We ran DFT (r2SCAN) on monoclinic Sr₃Ca₃Mn₄O₁₄ in Cm and found that its volume is 12 Å³/atom.

We ran DFT (r2SCAN) on rhombohedral LuYSeF₄ in R3m and found that its density is 7.11 g/cm³, its energy above competing phases is 51 meV/atom and its cohesive energy is 5.92 eV/atom.

We ran DFT (r2SCAN) on tetragonal Pa₂InGe₂ in P4/mbm and found that its largest atomic moment is 0.68 μB and its size of the spin polarisation at Fermi level is 28 %.

We ran DFT (PBE) on tetragonal CaFeN₂ in I4̄2d and found that its volume is 12 Å³/atom.

When orthorhombic RbAgF₂ in Cmcm is calculated with DFT (r2SCAN), the change of the gap with temperature near 300 K at a fixed lattice, with r2SCAN's phonons is -0.857 meV/K.

When KGaF4 in P-6 is calculated with DFT (r2SCAN), the energy of formation is -3.0 eV/atom.

We ran DFT (r2SCAN) on monoclinic NiTeSe in C2/m and found that its net moment is 0.0 μB/atom.

We ran r²SCAN+rVV10 on orthorhombic Li₂SiTeO₆ in Pnn2 and found that its energy of formation is -2.1 eV/atom.

We ran DFT (r2SCAN) on orthorhombic Cs₂PdBi₂ in Cmcm and found that its density is 6.28 g/cm³, its energy above competing phases is -50 meV/atom and its cohesive energy is 2.52 eV/atom.

We ran r²SCAN+rVV10 on cubic K₂NaCuCl₆ in Fm3̄m and found that its magnetisation is 0.00 T.

When orthorhombic Cs₅(O₂)F₅ in Cmmm is calculated with HSE06+D3, the energy of formation is -2.3 eV/atom.

We ran DFT (r2SCAN) on orthorhombic CsCuF₆ in Pnnm and found that its density is 3.80 g/cm³ and its cohesive energy is 2.89 eV/atom.

We ran DFT (r2SCAN) on HfMnRh2 in P4/mmm and found that its energy of formation is -0.8 eV/atom.

We ran r²SCAN+rVV10 on inverse spinel copper cobaltite in Imma (remark: the magnetic order is undecided) and found that its net moment is 0.0 μB/atom.

We ran r²SCAN+U on LaMn3Cr4O12 in Im-3 and found that its largest atomic moment is 3.39 μB, its magnetisation is 0.00 T and its lead of parallel spins over the best other order is -2 meV per magnetic atom.

When cubic Pd₃Cu₃Al₂ in Pn3̄m is calculated with DFT (r2SCAN), the volume is 13 Å³/atom.

When monoclinic Hg₁₁Br₄Cl₂ in C2/m is calculated with r²SCAN+D3, the volume is 28 Å³/atom.

When orthorhombic Ca₂NiO₂(AsO₄) in Cmc2₁ is calculated with r²SCAN+U, the theoretical least direct gap is 1.67 eV.

We ran PBEsol+DMFT at 600 K on Li2CrO3 in C2/m (double counting: following, kelvin: 600) and found that its magnetic ions' share of the states at the poorer edge of the gap by DMFT, taken as 0 if there is no gap or a wide band sets it is 0.0 %.

We ran derived from the RPA on formation and cohesion (on PBEsol's orbitals) on tetragonal YPb in I4₁/amd and found that its formation energy of a compound per Pb atom by the RPA is -1.28 eV.

When monoclinic CsFeTe₂ in C2/m is calculated with r²SCAN+rVV10, the energy of formation is -0.7 eV/atom.

We ran optB86b-vdW on 4H-cadmium(II) iodide and found that its volume is 36 Å³/atom. In the lab, CdI2 (P3m1) shows a volume of 35.45 Å³/atom (diffraction).

We ran DFT (PBE) on tetragonal YSbTe in P4/nmm and found that its volume is 28 Å³/atom.

When cubic LiBa₄B₃N₆ in Im3̄m is calculated with hybrid DFT (HSE06), the theoretical band gap is 3.2 eV.